DFT results

Q: What does DFT-PBEsol give for Al3B5N8 (Cm, no. 8)?
A: The lattice constant a is 9.681 Å, the lattice constant b is 5.505 Å and the lattice constant c is 4.831 Å.

Q: What does MACE-MPA-0+D3(BJ) (machine-learned potential) give for a V_O[0] center in L-SbOF (Pnma, no. 62) (24-atom supercell, elemental reference states)?
A: The defect formation energy is 4.2 eV.

Q: What does HSE06@PBE give for a (010) slab of SnGeO4 (Cmmm, no. 65) (13.3 Å thin film)?
A: The calculated smallest direct gap is 2.306 eV.

Q: What does DFT-PBE give for In4GaSb5 (R3m, no. 160)?
A: The bulk modulus is 38 GPa.

Q: What does DFT-PBEsol give for an Al_Co center (site 1 of 4) in MnCo7 (R-3m, no. 166) (1 out of 28)?
A: The lattice constant a is 3.938 Å, the lattice constant c is 19.34 Å, the mean distance from the doped site to its 8 nearest neighbours is 2.422 Å and the change in volume per atom is 0.354 %.

Q: What does DFT-PBEsol give for a (11-20) slab of Cd2HgSeTe2 (P3m1, no. 156) (6.7 Å thin film)?
A: The mean distance to the nearest neighbour is 2.695 Å, the distance between the film's outermost nuclei is 5.077 Å and the shortest distance between two atoms is 2.596 Å.

Q: What does DFT-PBE give for TaW2Mo2N5 (P-6m2, no. 187)?
A: The lattice constant a is 2.891 Å and the lattice constant c is 14.38 Å.

Q: What does PBE+U give for Ba2MnMoO6 (Fm-3m) (remark: doubtful: the moment doesn't fit the electron count, so bands are partly filled on this k-mesh)?
A: The largest spin moment on one atom is 4.006 μB.
Measurements on it find an ordered moment of 3.87 μB (for Mn, 1.5 K, neutron powder diffraction).

Q: What does PET-MAD-S 1.6+D3(BJ) (machine-learned potential) give for Ga2Se2S (P1, no. 1)?
A: The energy of formation is -0.8 eV per atom.

Q: What does DFT-PBE give for a (001) slab of alpha-MoSi2 (3.9 Å thin film) (remark: doubtful: it includes the strain energy of another functional's geometry)?
A: The surface energy is 2.3 J/m².

Q: What does DFT-PBE give for Na (Pm-3n, no. 223)?
A: The density of states within about 0.4 eV of the Fermi level is 0.478 states/eV per atom.

Task: estimate the DFT (LDA) result for a (001) slab of ZrGeO4 (I41/a, no. 88) (10.5 Å thin film).
Answer: calculated band gap 3.8 eV

Task: estimate the DFT (LDA) result for a two-dimensional structure of YZrCl2 (R3m, no. 160) (1L).
Answer: density of states within about 0.2 eV of the Fermi level 0.947 states/eV per atom

Task: estimate the DFT (LDA) result for an In_Ga center (site 1 of 3) in ScGa3Al2N6 (P3m1, no. 156) (1 out of 9).
Answer: lattice constant a 3.200 Å, lattice constant c 15.52 Å, mean distance from the doped site to its 4 nearest neighbours 2.114 Å and change in volume per atom 1.806 %

Q: What does r2SCAN+D3(BJ) give for an Al_Ti center in 1T-TiS2 (1 out of 9)?
A: The density of states within about 0.4 eV of the Fermi level is 0.147 states/eV per atom.

Q: What does PBE+D3(BJ) give for a V_S[0] center in TaMoS2Se2 (P-6m2, no. 187) (simulation box of 24 atoms) (remark: doubtful)?
A: The density of states within about 0.4 eV of the Fermi level is 0.244 states/eV per atom.

Task: estimate the DFT-PBE result for Li8Se3S (Pm-3m).
Answer: hole mass (harmonic mean over directions) 0.617 m_e, shear modulus (Hill average) 27.67 GPa, Young's modulus (Hill average) 65.80 GPa, highest zone-centre vibration of the computed cell 468.9 cm⁻¹, energy of mixing from Li2Se and Li2S in the Fm-3m structure 4.840 meV/atom and Poisson's ratio (Hill average) 0.189

Q: What does DFT-PBE give for a (010) slab of PtNiGeSi (P21/m, no. 11) (7.2 Å thin film)?
A: The surface energy is 1.4 J/m².

Task: estimate the DFT-PBE result for AlTaO4 (C2/m).
Answer: shortest distance between two atoms 1.812 Å

Task: estimate the DFT-PBE result for a sheet of SnBiSbTe4.
Answer: electron affinity 4.4 eV

Task: estimate the DFT-PBEsol result for an As_In[0] center (next to 4 Sb) in In2AlSb2As (P3m1, no. 156) (24-atom supercell, elemental reference states).
Answer: defect formation energy 1.1 eV

Q: What does DFT (LDA) give for a (010) slab of TiVSi4 (P21/m, no. 11) (3.6 Å thin film)?
A: The density of states within about 0.2 eV of the Fermi level is 0.577 states/eV per atom.

Q: What does DFT-PBEsol give for a Ge_In center (site 2 of 2) in In2GaAl2N5 (R3m, no. 160) (1 out of 6)?
A: The substitution energy is -0.2 eV.

Q: What does DFT-PBE give for a (001) slab of MnSe (Fm-3m, no. 225) (7.9 Å thin film) (remark: not the ground state)?
A: The work function is 4.2 eV.

Q: What does MACE-MPA-0 (machine-learned potential) give for the (001) surface of HfTiO4 (P2/c) (7.7 Å film)?
A: The surface energy is 1.1 J/m².

Q: What does rev-vdW-DF2 give for a sheet of Fe2SSe (P4mm) (1 layer)?
A: The density of states within about 0.2 eV of the Fermi level is 0.603 states/eV per atom.

Task: estimate the DFT (r2SCAN) result for a C_N[0] center (site 2 of 2) in Ti5CN4 (C2/m, no. 12) (simulation box of 30 atoms).
Answer: mean outward shift of the defect site's first shell of neighbours -0.016 Å and largest shift of a host atom 0.027 Å

Q: What does AM05 give for a C_N center (site 1 of 8) in Ge5HfN8 (Pm, no. 6) (1 out of 16)?
A: The net spin moment of the cell is 1 μB and the largest spin moment on one atom is 0.384 μB.

Task: estimate the revTPSS result for a (110) slab of MgCO3 (Pnma, no. 62) (9.4 Å thin film).
Answer: electron affinity 2.5 eV

Q: What does SevenNet-l3i5 (machine-learned potential) give for a Si_Ni[0] center in FeNiSi4 (R-3m, no. 166) (24-atom supercell, elemental reference states)?
A: The defect formation energy is 2.2 eV.

Task: estimate the MACE-MPA-0 (machine-learned potential) result for CrMo5Si2 (P-4m2, no. 115).
Answer: bulk modulus 269 GPa

Q: What does DFT (LDA) give for the (010) surface of Pt2GeSi (Pmc21) (17.9 Å film)?
A: The work function is 4.9 eV.